According to MACE-MPA-0 (machine-learned potential), GaNi₂Fe in P4/mmm, #123 has an atomic volume of 12 Å3/atom.

At the PBEsol level, ZnAu₂GeS₄ in Pmn2₁, #31 shows an atomic volume of 21 Å3/atom.

According to vdW-DF-cx, TiS in P6̄m2, #187 has an atomic volume of 15 Å3/atom. Measurements on TiS (R-3m) find a volume of 14.86 Å³/atom (diffraction).

According to PET-OMAD-S (machine-learned potential), In₂Y₇Se₃ in C2/m, #12 ((001) in-plane biaxial strain of +1.5%) has an atomic volume of 27 Å3/atom.

According to PBEsol, LaCuSTe in R-3m has an atomic volume of 25 Å3/atom. Experiment gives LaCuSTe (P21/c) a volume of 23.46 Å³/atom (153 K, diffraction).

At the PBEsol level, Ti₃WHfC₅ in R3m, #160 shows an atomic volume of 10 Å3/atom.

According to HSE06, Ni2Pd2Cu in Cmcm (remark: doubtful: the cell isn't fully relaxed) has an atomic volume of 13 Å3/atom.

According to PBEsol, BiZrMg in P4/nmm, #129 has an atomic volume of 24 Å3/atom.

According to MACE-MPA-0 (machine-learned potential), stannite HgCu₂SiTe₄ in I4̄2m, #121 (2 GPa) has an atomic volume of 28 Å3/atom.

According to HISS+SOC, PdPt3In4 in Im-3m (+0.75% uniaxial strain along [110]) has an atomic volume of 17 Å3/atom.

At the PBEsol level, Mg₂PbSnSe₂Te₂ in P3m1, #156 ((0001) in-plane biaxial strain of -2%) shows an atomic volume of 30 Å3/atom.

At the PBEsol level, B7NSb6 in I-4m2 shows an atomic volume of 16 Å3/atom.

According to r2SCAN, Au2Co2TeO6 in C2/m has an atomic volume of 14 Å3/atom.

At the SCAN+rVV10 level, TaZrSTe₃ in P3m1, #156 ((0001) in-plane biaxial strain of +3%) shows an atomic volume of 27 Å3/atom.

At the MACE-MPA-0 (machine-learned potential) level, Ni₃Co₃Ge₂Si₄ in Pm, #6 shows an atomic volume of 12 Å3/atom.

At the r2SCAN+D3(BJ)-ATM level, Lu3NbO7 in Pnma shows an atomic volume of 13 Å3/atom.

According to HSE06, SrSiO3 in Pm-3m has an atomic volume of 10 Å3/atom. As measured, SrSiO3 (C2/c) has a volume of 14.87 Å³/atom (293 K, diffraction).

According to HSE06, DyCsS₂ in R3̄m, #166 has an atomic volume of 29 Å3/atom.

According to MACE-MPA-0 (machine-learned potential), Al₃Zr₂Hf₂ in P6/mmm, #191 ((0001) in-plane biaxial strain of +2%) has an atomic volume of 20 Å3/atom.

According to PET-MAD-S 1.6 (machine-learned potential), Fr2TeCl6 in Fm-3m (+2.4% biaxial strain in the (110) plane) has an atomic volume of 33 Å3/atom.

According to PBEsol, RuNbK₂O₆ in Fm3̄m, #225 has an atomic volume of 12 Å3/atom.

At the r2SCAN level, Al₆Au₅Ag₃ in Amm2, #38 (10 GPa) shows an atomic volume of 15 Å3/atom.

According to PBEsol, Mo₂W₅Nb in P4₂/mmc, #131 has an atomic volume of 16 Å3/atom.

At the PET-OMat-S (machine-learned potential) level, Pd₅ScGe₂ in Immm, #71 shows an atomic volume of 17 Å3/atom.

According to r2SCAN+rVV10, Nb₂Sn₃SSe₉ in P3m1, #156 has an atomic volume of 24 Å3/atom.

At the rev-vdW-DF2 level, SnTiHfS₆ in R3̄, #148 (uniaxial strain ε = +2.25% along [112̄0]) shows an atomic volume of 22 Å3/atom.

At the HSE06 level, Ni₇PtB₄ in Cmm2, #35 shows an atomic volume of 9 Å3/atom.

According to r2SCAN, Pd₃S in Cmcm, #63 (uniaxial strain ε = -3% along [100]) has an atomic volume of 16 Å3/atom.

According to PBEsol, In8As3Sb5 in C222 (-0.8% uniaxial strain along [100]) has an atomic volume of 25 Å3/atom.

According to WC, ZnLi₂SiS₂Te₂ in C2, #5 has an atomic volume of 23 Å3/atom.

At the PBEsol level, LaCo2Ga2 in P4/nmm shows an atomic volume of 17 Å3/atom.

At the r2SCAN+D4 level, La4In5S13 in Pbam shows an atomic volume of 24 Å3/atom. In the lab, La4In5S13 (Pbam) shows a volume of 23.38 Å³/atom (diffraction).